Computed values

| formula | symmetry | system | method | remark | result | measured |
|---|---|---|---|---|---|---|
| Cl2FHSr2 | P-4m2, #115 | I replacing Cl, substitution level 1/16 | DFT-r2SCAN | - | ΔE_sub 1.66 eV | - |
| Co3Fe2Ga(10-10) surface | P-3m1, #164 | 6.9 Å thick | DFT-r2SCAN | - | mean NN distance 2.396 Å; height difference between the highest and lowest nuclei in the film 5.789 Å; closest atom–atom distance 2.330 Å | - |
| Sn2S3Te | P3m1 | - | HSE06+D3(BJ) | - | electronic DOS in a window of about ±0.4 eV centered on the Fermi energy 0.146 states/eV per atom | - |
| Ti5In2Sn | I4/mmm | (100) surface, 10.3 Å film | DFT-PBEsol | - | specific surface energy 1.59 J m⁻² | - |
| Sc3NiAl5 | P-62m | (10-10) surface, 5.8 Å film | DFT-r2SCAN | - | electronic DOS in a window of about ±0.2 eV centered on the Fermi energy 0.955 states/eV per atom | - |
| HgSTe3Zn3 | P3m1, #156 | neutral Hg-on-Zn antisite defect (next to 3 S and 1 Te), supercell size: 32 atoms, reference: pure elements | DFT-r2SCAN | - | defect formation enthalpy ΔHf 0.73 eV | - |
| Pt9SnZn2 | P4/mmm, #123 | Ni replacing Pt (site 1 of 4), substitution level 1/18 | DFT-PBEsol | - | electronic DOS in a window of about ±0.4 eV centered on the Fermi energy 0.718 states/eV per atom | - |
| GaO3V | Cmcm, #63 | - | MACE-MPA-0 (machine-learned potential) | not the ground state | average volume per atom 10.5 A^3/atom | - |
| Mg3SSe2(100) surface | Immm, #71 | 5.7 Å thick | DFT (LDA) | - | E_vac − E_CBM 4.61 eV | - |
| PtTe | R-3m | - | rVV10 | - | electronic DOS in a window of about ±0.4 eV centered on the Fermi energy 0.510 states/eV per atom | - |
| N2PtY2 | I4/mmm, #139 | neutral Pt-on-Y antisite defect, supercell size: 25 atoms, reference: pure elements | DFT-r2SCAN | - | defect formation enthalpy ΔHf 6.78 eV | - |
| ZnSi2O5 | Cmcm | - | MACE-MPA-0+D3(BJ) (machine-learned potential) | - | minimum optical phonon frequency ω_min at the Γ point (imaginary modes negative) 101.7 cm⁻¹ | - |
| Sb | Imma | - | rev-vdW-DF2 | - | average volume per atom 31.0 A^3/atom | Sb (R-3m): volume = 29.99 Å³/atom (78 K, diffraction) |
| AlZr4(110) surface | I4/m, #87 | 9.9 Å thick | DFT-r2SCAN | - | electron work function 3.34 eV | - |
| MgP2Pd5Sr | P4/mmm, #123 | neutral Mg-on-P antisite defect, supercell size: 36 atoms, reference: pure elements | DFT-r2SCAN | - | defect formation enthalpy ΔHf 1.51 eV | - |
| Co2Ga2Sn | P-3m1 | (0001) surface, 9.7 Å film | DFT-HSE06 | - | electronic DOS in a window of about ±0.2 eV centered on the Fermi energy 0.516 states/eV per atom | - |
| L10 FeNi | P4/mmm, #123 | Ge replacing Ni, 25% Ge-doped | PBEsol+DMFT | - | largest persistent d-electron local moment in the paramagnet 1.988 Bohr magnetons; max. d-shell μ_inst 2.438 Bohr magnetons | - |
| Pd2NiAu | P4/mmm | (110) surface, 5.9 Å film | r²SCAN+rVV10 | - | electronic DOS in a window of about ±0.2 eV centered on the Fermi energy 0.557 states/eV per atom; spin polarization near EF -58.33 %; highest spin magnetic moment among all atomic sites 1.314 Bohr magnetons | - |
| MnVSn2Se8 | P-1 | - | BEEF-vdW | not the ground state; doubtful: it relaxed to a cell whose proportions differ from the given one's by over 8% | ΔHf -0.39 eV/atom | - |
| WIr | - | (110) film, about 8 Å thick, with Pt for the outermost Ir | TASK | - | electronic DOS in a window of about ±0.2 eV centered on the Fermi energy 0.624 states/eV per atom | - |
| AgTeF6 | Fm-3m | neutral F vacancy, 32-atom cell | DFT (LDA) | - | electronic DOS in a window of about ±0.4 eV centered on the Fermi energy 0.156 states/eV per atom | - |
| CaMgP2Se6 | R3, #146 | 2D slab, 3 monolayers | MGGAC | - | calculated energy band gap 3.04 eV | - |
| AgGaV | P4/nmm, #129 | Cr replacing vanadium, substitution level 1/8 | optPBE-vdW | - | electronic DOS in a window of about ±0.4 eV centered on the Fermi energy 0.515 states/eV per atom | - |
| Co3Ni | Pm-3m | (111) surface, 8.0 Å film | MEAM (force field) | - | specific surface energy 1.79 J m⁻² | - |